First-principles data

| Crystal | Symmetry | Case | Theory | Remark | Result | expt. |
|---|---|---|---|---|---|---|
| Cu2SrO2 | I41/amd, no. 141 | - | DSH | - | theoretical E_gap 4.04 eV | band gap 3.3 eV (tetragonal, direct) |
| Cu2InAlSe4 | I-4 | +1.5% biaxial strain in the (001) plane | GGA-PBEsol | - | strain-induced change in total energy 2.187 meV atom⁻¹; average in-plane stress (σ_xx + σ_yy)/2 (tensile > 0) 1.022 GPa | - |
| IrTeBr | P3m1, no. 156 | - | rMGGAC | - | reciprocal of the direction-averaged inverse hole effective mass 1.026 m0 | - |
| Ni3Nb | Pm-3m, no. 221 | - | MACE-MPA-0 (machine-learned potential) | - | cell volume per atom 12.6 Å³ per atom | Ni3Nb (Pmmn): volume 12.32 Å³/atom (diffraction) |
| AlCo2La2Si | P4mm, no. 99 | - | r²SCAN | - | lowest optical phonon frequency at Γ (imaginary shown as negative) 91.59 cm^-1 | - |
| Zn3AsBr2Cl | Pm, no. 6 | - | r²SCAN | - | cell volume per atom 27.2 Å³ per atom | - |
| SrMg2PtZn | I4mm | - | GGA-PBEsol | - | product of resistivity and electron mean free path in the ab plane 13.95 10⁻¹⁶ Ω m²; product of resistivity and electron mean free path along the c direction 14.22 10⁻¹⁶ Ω m²; ν_H 0.302; speed of sound (longitudinal, polycrystalline) 3.727 km/s; polycrystalline transverse sound velocity 1.986 km/s; Debye temperature derived from elastic moduli 234.4 K | - |
| Ag2BiAsO6 | C2 | +2.4% uniaxial strain along [100] | r²SCAN | - | longest Bi bond length in the first coordination shell 2.150 angstrom; mean ε_trans -1.014 % | - |
| Nb2Ru | P-3m1 | - | HSE | - | heat of formation -0.38 eV/atom | - |
| Ge2Sn5C | Amm2, no. 38 | - | PBEsol+SOC | doubtful: it includes the strain energy of another functional's geometry | heat of formation 0.41 eV/atom | - |
| Tl2NaRbSi2 | P4mm, no. 99 | - | BEEF-vdW | - | cell volume per atom 31.7 Å³ per atom | - |
| In2BNP2 | Cm | -1.5% uniaxial strain along [001] | r²SCAN | without LO-TO splitting | highest Γ-point phonon frequency 930 cm^-1 | - |